Computed values

[r2SCAN meta-GGA] MoRu₂ [P3m1], Mn_Mo (site 2 of 4), 8.33% Mn: electronic density of states near the Fermi level (within about 0.4 eV) = 0.877 states/eV per atom
[HSE06+D3(BJ)] Zr2TaSe2S3Te [Cm]: electronic density of states near the Fermi level (within about 0.4 eV) = 0.288 states/eV per atom, energy relative to the composition-weighted average of Zr₂TaSe₅Te and Zr₂TaS₅Te in their Cm forms = -6.094 meV per atom
[LAK] Ca₂HfP₈TiY₄ [C2/m]: electronic density of states near the Fermi level (within about 0.4 eV) = 0.136 states/eV per atom
[vdW-DF-cx] WMoRuNi [Pmmm], neutral Ni-on-W antisite, 32-atom cell: electronic density of states near the Fermi level (within about 0.4 eV) = 0.744 states/eV per atom
[r2SCAN meta-GGA] NbCo4Al [F-43m], Zn substituting for Al, 1 in 4: electronic density of states near the Fermi level (within about 0.4 eV) = 0.954 states/eV per atom, degree of spin polarisation around E_F = -46.50 %, net spin magnetisation per cell = 23.3 Bohr magnetons, maximum spin magnetic moment on a single atom = 1.735 Bohr magnetons
[DFT (PBEsol)] AsP₂Y₄ [P2₁/m], P_As⁰, 28-atom cell: electronic density of states near the Fermi level (within about 0.4 eV) = 0.586 states/eV per atom
[r2SCAN meta-GGA] Ir₃Si₅Y₂ [C2/c], Ga_Si (site 3 of 3), 1 in 20: electronic density of states near the Fermi level (within about 0.4 eV) = 0.341 states/eV per atom
[DFT (PBEsol)] spinel MgO₄V₂ (remark: not the ground state): electronic density of states near the Fermi level (within about 0.4 eV) = 0.647 states/eV per atom, degree of spin polarisation around E_F = 72.88 %, maximum spin magnetic moment on a single atom = 1.503 Bohr magnetons; vs experiment: ordered moment = 0.47 μB (for V, the component along c, at a low temperature, by neutron diffraction, on a single crystal)
[r2SCAN+rVV10] N₄NbZr₄ [I4/m], Zrᵢ⁰, 36-atom cell: electronic density of states near the Fermi level (within about 0.4 eV) = 0.349 states/eV per atom
[HSEsol] Cr₄GaNb [F4̄3m], V_Nb⁰, 24-atom cell: electronic density of states near the Fermi level (within about 0.4 eV) = 0.530 states/eV per atom
[DFT (PBEsol)] VGa3 [I4/mmm], Hg substituting for Ga (site 2 of 2), 1 in 27: electronic density of states near the Fermi level (within about 0.4 eV) = 0.346 states/eV per atom
[HISS] Ba₂O₆SnY [Fm3̄m]: electronic density of states near the Fermi level (within about 0.4 eV) = 0.629 states/eV per atom, modulus of rigidity (Hill average) = 63.17 GPa, E_VRH = 164.9 GPa, elastic stiffness coefficient c11 = 262.6 GPa, elastic stiffness coefficient c12 = 80.75 GPa, elastic stiffness coefficient c44 = 49.32 GPa